r²SCAN run on TaMo2 in I4/mmm finished: DOS within ~0.2 eV of E_F = 0.408 states/eV per atom, average Fermi velocity = 7.946 10⁵ m/s
PBEsol run on Ba2Zn3As2O2 in I4/mmm, fixed Sr2Zn3As2O2 cell finished: lowest ω_opt(Γ) (< 0 if imaginary) = 59.89 cm^-1
LDA run on CoNi3Si8 in Cmmm, (001)-plane biaxial strain: +1% finished: DOS within ~0.4 eV of E_F = 0.208 states/eV per atom
HSE06@PBE run on BiSbTe3, sheet, -3% biaxial strain in its plane (remark: doubtful) finished: conduction band minimum below the vacuum level = 3.47 eV
LDA run on zinc-blende cadmium sulfide in F-43m, external pressure of 6 GPa finished: mean atomic volume = 22.1 A^3/atom; vs experiment: CdS (F-43m) at ambient pressure: volume = 24.81 Å³/atom (diffraction)
PBEsol run on Ba2AlTaO6 in P4/mmm, +5.4% shear strain between [100] and [001] finished: calculated energy band gap = 0.84 eV
PBEsol run on CrSe (chromium(II) selenide) in Fm-3m, external pressure of 3 GPa finished: cell length a = 5.163 angstrom, density = 6.322 g/cm³, average nearest-neighbor distance = 2.581 angstrom, mean bond length between the Cr site and its 6 nearest neighbours = 2.581 angstrom; vs experiment: CrSe (hexagonal, P63/mmc) at ambient pressure: density = 6.1 g/cm³ (298 K)
PBE+D3(BJ) run on TaMo2ReS8 in Pmm2, ε_biax = +2% in the (010) plane, all other strains zero finished: harmonic average of the effective mass of holes over crystal directions = 0.663 m_e, total energy per atom referenced to zero strain = 11.37 meV per atom, avg. in-plane stress (+ = tension) = 5.225 GPa